Calculated properties

TiTaMoRu (space group P4mm) was studied in DFT-LDA, where its near-Fermi-level density of states (DOS, window half-width ≈ 0.2 eV) equals 0.732 states/eV per atom and its avg. Fermi velocity v<sub>F</sub> equals 4.074 10⁵ m/s.
SnZnNa2STe3 (space group Cm) was studied in optB88-vdW, where its near-Fermi-level density of states (DOS, window half-width ≈ 0.2 eV) equals 0.089 states/eV per atom.
Within AM05, Cu3Sn (space group P63/mmc) (+2.25% shear strain between [1-100] and [11-20]) is found to have a near-Fermi-level density of states (DOS, window half-width ≈ 0.2 eV) of 0.282 states/eV per atom, an energy difference ΔE with respect to the unstrained lattice of 0.327 meV atom⁻¹ and a shearing stress (τ) of 0.462 GPa.
Within DFT (r2SCAN), intermetallic Y<sub>2</sub>Ir<sub>2</sub>Ag (space group Immm) is found to have a near-Fermi-level density of states (DOS, window half-width ≈ 0.2 eV) of 0.483 states/eV per atom, a direction-averaged Drude plasma frequency of 4.147 eV and a ρ × λ (directional average) of 15.98 10⁻¹⁶ Ω m².
intermetallic CuAuIn<sub>4</sub> (space group P4/mmm) was studied in DFT-LDA, where its near-Fermi-level density of states (DOS, window half-width ≈ 0.2 eV) equals 0.347 states/eV per atom.
intermetallic TaPt<sub>3</sub> (space group Pm-3m) (at the lattice parameters of TaRu<sub>3</sub>) was studied in TM, where its near-Fermi-level density of states (DOS, window half-width ≈ 0.2 eV) equals 1.171 states/eV per atom and its avg. Fermi velocity v<sub>F</sub> equals 2.753 10⁵ m/s.
In experiments on unstrained Fe3Si (DO3 ordered, Fm-3m), the ordered moment is 1.35 μB (for Fe, polarized neutron diffraction). Within hybrid DFT (HSE06), gupeiite (triiron silicide) (-1.2% [110] uniaxial strain) is found to have a near-Fermi-level density of states (DOS, window half-width ≈ 0.2 eV) of 0.243 states/eV per atom, a spin polarization P close to the Fermi level of -2.10 % and a largest on-site spin moment of 2.943 μB.
Within DFT (r2SCAN), intermetallic Pt<sub>2</sub>Cu (space group I4/mmm) is found to have a near-Fermi-level density of states (DOS, window half-width ≈ 0.2 eV) of 1.154 states/eV per atom, an avg. Fermi velocity v<sub>F</sub> of 3.698 10⁵ m/s, a direction-averaged Drude plasma frequency of 6.805 eV, a free-carrier plasma energy in the ab plane of 7.315 eV, a Drude plasma frequency for light polarized along c of 5.649 eV and a ρ × λ (directional average) of 5.953 10⁻¹⁶ Ω m².
intermetallic Ca<sub>2</sub>RuZn<sub>3</sub> (space group R-3m) was studied in DFT (PBEsol), where its near-Fermi-level density of states (DOS, window half-width ≈ 0.2 eV) equals 0.534 states/eV per atom, its G<sub>VRH</sub> equals 35.01 GPa, its modulus of elasticity (Hill average) equals 91.42 GPa, its elastic constant C<sub>11</sub> equals 116.4 GPa, its elastic constant C<sub>12</sub> equals 44.47 GPa and its elastic constant C<sub>13</sub> equals 62.45 GPa.
Within DFT (r2SCAN), intermetallic TiRu<sub>3</sub> (space group Pm-3m) (at the lattice parameters of TiCo<sub>3</sub>) is found to have a near-Fermi-level density of states (DOS, window half-width ≈ 0.2 eV) of 0.776 states/eV per atom and an avg. Fermi velocity v<sub>F</sub> of 6.136 10⁵ m/s.
Ag<sub>2</sub>CuSiTe<sub>4</sub> (space group I-42m) was studied in r2SCAN+SOC, where its near-Fermi-level density of states (DOS, window half-width ≈ 0.2 eV) equals 0.460 states/eV per atom.
Within HISS, titanium vanadium silicide (Ti<sub>2</sub>VSi<sub>3</sub>) (space group Amm2) (12 GPa) is found to have a near-Fermi-level density of states (DOS, window half-width ≈ 0.2 eV) of 0.250 states/eV per atom.
Within hybrid DFT (HSE06), Hf3SSeTe4 (space group P3m1) is found to have a near-Fermi-level density of states (DOS, window half-width ≈ 0.2 eV) of 0.104 states/eV per atom.
Within DFT (PBEsol), Ti4CuAlN2 (space group P-6m2) is found to have a near-Fermi-level density of states (DOS, window half-width ≈ 0.2 eV) of 0.609 states/eV per atom, an elastic constant C<sub>11</sub> of 312.7 GPa, an elastic constant C<sub>12</sub> of 91.79 GPa, an elastic constant C<sub>13</sub> of 102.4 GPa, an elastic constant C<sub>33</sub> of 286.7 GPa and an elastic constant C<sub>44</sub> of 29.59 GPa.
Y5AsSb4 (space group I4/mmm) was studied in DFT (PBEsol), where its near-Fermi-level density of states (DOS, window half-width ≈ 0.2 eV) equals 0.145 states/eV per atom, its G<sub>VRH</sub> equals 38.80 GPa, its modulus of elasticity (Hill average) equals 97.75 GPa, its elastic constant C<sub>11</sub> equals 117.1 GPa, its elastic constant C<sub>12</sub> equals 66.94 GPa and its elastic constant C<sub>13</sub> equals 18.29 GPa.
Within hybrid DFT (HSE06), Ba4AuGa (space group P4/mmm) (remark: doubtful) is found to have a near-Fermi-level density of states (DOS, window half-width ≈ 0.2 eV) of 0.877 states/eV per atom.
Within DFT (r2SCAN), NiAg5 (space group Cmmm) (-0.75% biaxial strain in the (001) plane) is found to have a near-Fermi-level density of states (DOS, window half-width ≈ 0.2 eV) of 0.361 states/eV per atom, an energy difference ΔE with respect to the unstrained lattice of 0.491 meV atom⁻¹ and a mean biaxial stress (tension positive) of -0.656 GPa.
Within DFT-LDA, lutetium aluminum silicide (LuAl<sub>2</sub>Si<sub>2</sub>) (space group P-3m1) (biaxial ε<sub>∥</sub> = +1.6%, (0001) plane) is found to have a near-Fermi-level density of states (DOS, window half-width ≈ 0.2 eV) of 0.287 states/eV per atom.
ordered Hf<sub>0.5</sub>Ti<sub>0.5</sub>Ru (space group Fm-3m) (biaxial ε<sub>∥</sub> = -1.2%, (001) plane) was studied in DFT-LDA, where its near-Fermi-level density of states (DOS, window half-width ≈ 0.2 eV) equals 0.232 states/eV per atom and its avg. Fermi velocity v<sub>F</sub> equals 4.409 10⁵ m/s.
titanium niobium carbide (TiNb<sub>2</sub>C<sub>2</sub>) (space group R-3m) was studied in BEEF-vdW, where its near-Fermi-level density of states (DOS, window half-width ≈ 0.2 eV) equals 0.292 states/eV per atom.
Within SG4, cadmium antimonide (CdSb<sub>2</sub>) (space group I4<sub>1</sub>22) (under biaxial strain of +1.5% in the (110) plane, other dimensions fixed) is found to have a near-Fermi-level density of states (DOS, window half-width ≈ 0.2 eV) of 0.144 states/eV per atom, an energy difference ΔE with respect to the unstrained lattice of 3.497 meV atom⁻¹ and a mean biaxial stress (tension positive) of 1.311 GPa.
Within optB88-vdW, intermetallic W<sub>3</sub>Ta (space group Ama2) (remark: doubtful) is found to have a near-Fermi-level density of states (DOS, window half-width ≈ 0.2 eV) of 0.679 states/eV per atom.
Within hybrid DFT (HSE06), intermetallic Y<sub>3</sub>Co<sub>2</sub>Ga (space group P4/mmm) (under biaxial strain of -2.25% in the (001) plane, other dimensions fixed) is found to have a near-Fermi-level density of states (DOS, window half-width ≈ 0.2 eV) of 0.389 states/eV per atom, a spin polarization P close to the Fermi level of 4.99 %, a largest on-site spin moment of 1.635 μB and a mean biaxial stress (tension positive) of -3.737 GPa.
intermetallic TaNb<sub>2</sub>Mo<sub>5</sub> (space group I4/mmm) was studied in HSE12+SOC, where its near-Fermi-level density of states (DOS, window half-width ≈ 0.2 eV) equals 0.413 states/eV per atom.
intermetallic Ti<sub>3</sub>Mg<sub>2</sub> (space group R-3m) (biaxial ε<sub>∥</sub> = -0.8%, (0001) plane) was studied in r2SCAN+D3(BJ), where its near-Fermi-level density of states (DOS, window half-width ≈ 0.2 eV) equals 0.994 states/eV per atom, its spin polarization P close to the Fermi level equals -4.59 %, its largest on-site spin moment equals 1.019 μB, its energy difference ΔE with respect to the unstrained lattice equals 1.182 meV atom⁻¹ and its mean biaxial stress (tension positive) equals -1.328 GPa.
intermetallic W<sub>2</sub>Ta (space group Cmmm) was studied in hybrid DFT (HSE06), where its near-Fermi-level density of states (DOS, window half-width ≈ 0.2 eV) equals 0.381 states/eV per atom.
intermetallic Zr<sub>2</sub>CoIr<sub>3</sub>In<sub>2</sub> (space group C222) (under biaxial strain of +3% in the (010) plane, other dimensions fixed) was studied in HSEsol, where its near-Fermi-level density of states (DOS, window half-width ≈ 0.2 eV) equals 0.210 states/eV per atom, its energy difference ΔE with respect to the unstrained lattice equals 39.53 meV atom⁻¹ and its mean biaxial stress (tension positive) equals 12.18 GPa.
Within HSE12s, niobium boride (Nb<sub>2</sub>B) (space group R-3m) (at the lattice parameters of Zr<sub>2</sub>B) is found to have a near-Fermi-level density of states (DOS, window half-width ≈ 0.2 eV) of 0.943 states/eV per atom.
Within DFT (PBEsol), V<sub>4</sub>AuC<sub>2</sub>S (space group P-6m2) is found to have a near-Fermi-level density of states (DOS, window half-width ≈ 0.2 eV) of 0.681 states/eV per atom, a G<sub>VRH</sub> of 102.8 GPa, a modulus of elasticity (Hill average) of 266.3 GPa, an elastic constant C<sub>11</sub> of 355.9 GPa, an elastic constant C<sub>12</sub> of 116.7 GPa and an elastic constant C<sub>13</sub> of 166.1 GPa.
Within LAK, B82-Zr2Al (space group P63/mmc) is found to have a near-Fermi-level density of states (DOS, window half-width ≈ 0.2 eV) of 0.839 states/eV per atom.
Within optB86b-vdW, strontium nickel silicide (SrNiSi<sub>2</sub>) (space group R-3m) is found to have a near-Fermi-level density of states (DOS, window half-width ≈ 0.2 eV) of 0.319 states/eV per atom and an avg. Fermi velocity v<sub>F</sub> of 6.396 10⁵ m/s.
Within DFT (PBEsol), Ni3InSn2 (space group P6/mmm) (-3% biaxial strain in the (0001) plane) is found to have a near-Fermi-level density of states (DOS, window half-width ≈ 0.2 eV) of 0.387 states/eV per atom, an energy difference ΔE with respect to the unstrained lattice of 27.89 meV atom⁻¹ and a mean biaxial stress (tension positive) of -9.444 GPa.